{"compound": "ScAlCO", "space_group": "R-3m", "method": "r2SCAN", "volume [Å³/atom]": 11.8, "measured": "volume 11.55 Å³/atom (293 K, diffraction)"}
{"compound": "Eu2Mg", "space_group": "I4/mcm", "method": "PBE", "volume [Å³/atom]": 37.2}
{"compound": "Cs2PdAs2", "space_group": "Cmcm", "method": "PBE", "volume [Å³/atom]": 35.5}
{"compound": "Sm2RhCd", "space_group": "Fm-3m", "method": "PBE", "volume [Å³/atom]": 24.3}
{"compound": "Li4O4Si", "space_group": "C2", "method": "r2SCAN", "volume [Å³/atom]": 9.1}
{"compound": "Co3Fe2RuSi2", "space_group": "P-4m2", "method": "r²SCAN+rVV10", "volume [Å³/atom]": 11.4}
{"compound": "AgAuS", "space_group": "Cc", "method": "r²SCAN+rVV10", "volume [Å³/atom]": 19.7}
{"compound": "MnCrSe2", "space_group": "Pmc21", "method": "r²SCAN+rVV10", "volume [Å³/atom]": 23.9}